Computed values

BaMnGe in P4/nmm by r²SCAN+rVV10 → net moment 1.35 μB per atom
MoSe2Te6V3 in P3m1, in the W3MoSe2Te6 lattice by SCAN → net moment 0.26 μB per atom
NiCo2Pt in P4/mmm by HISS → net moment 1.39 μB per atom
C4Mn2MoSi in P3m1 by BLYP → net moment 0.56 μB per atom
B2 FeV, -1% (001) biaxial strain by DFT (LDA) → net moment 0.34 μB per atom [experimental value: unstrained FeV (Pm-3m): saturation moment per atom = 0.41 μB (saturation magnetisation)]
CoO in R3m by DFT (r2SCAN) → net moment 0.00 μB per atom
double perovskite barium manganese tungstate by DFT-PBEsol (remark: not the ground state) → net moment 0.49 μB per atom
Al2FeIr2PtTi2 in P-4m2 by HSEsol → net moment 0.10 μB per atom
FeSbV in P63/mmc, uniaxial [1-100] strain of +3%, laterally clamped by WC (remark: doubtful) → net moment 0.00 μB per atom
Co2GaRu in Fm-3m, in the FeCo2Ga lattice by DFT-PBEsol → net moment 0.95 μB per atom
Co10SiGe in C2/m by DFT (r2SCAN) → net moment 1.39 μB per atom
fct CoPt by LDA (VWN) → net moment 1.10 μB per atom [experimental value: net moment = 1.2 μB/atom]
MnFe5 in F-43m, at 5 GPa by optB88-vdW → net moment 2.28 μB per atom
rhombohedral LaFeO3 in R-3c, -3% uniaxial strain along [0001], other dimensions held by optB86b-vdW → net moment 0.63 μB per atom [experimental value: unstrained LaFeO3 (orthorhombic perovskite, Pnma): saturation moment per atom = 0.0088 μB (single crystal, in a saturating field, weak ferromagnetic moment of canted antiferromagnet, bulk)]
F6MoNaTl2 in Fm-3m, +1% (111) biaxial strain by DFT-PBEsol → net moment 0.30 μB per atom
VPt2S3Se3 in P3m1 by r²SCAN+rVV10 → net moment 0.12 μB per atom
Ti4N in Pm-3m, on the lattice of Zr4N by PBEsol+SOC → net moment 0.00 μB per atom
Fe2As2O7 in C2/m, on the lattice of Fe2P2O7 by mTASK → net moment 0.73 μB per atom
Heusler Co2GaMn, +1.5% strain applied along the [111] axis by hybrid DFT (HSE06) → net moment 1.88 μB per atom [experimental value: unstrained Co2GaMn (Fm-3m): saturation moment per atom = 1.02 μB]
Cs2CuF6K in Fm-3m by PBEsol+U+SOC → net moment 0.20 μB per atom
Al4Ba2Eu2Ga3In in I4mm by hybrid DFT (HSE06) → net moment 1.17 μB per atom
MgTaCo2 in P4/mmm by hybrid DFT (HSE06) → net moment 0.49 μB per atom
O (oxygen) in P42/mnm by rVV10 → net moment 1.00 μB per atom
NiSnO3 (nickel(II) stannate) in R-3, -1.5% strain applied along the [11-20] axis by DFT-PBEsol → net moment 0.40 μB per atom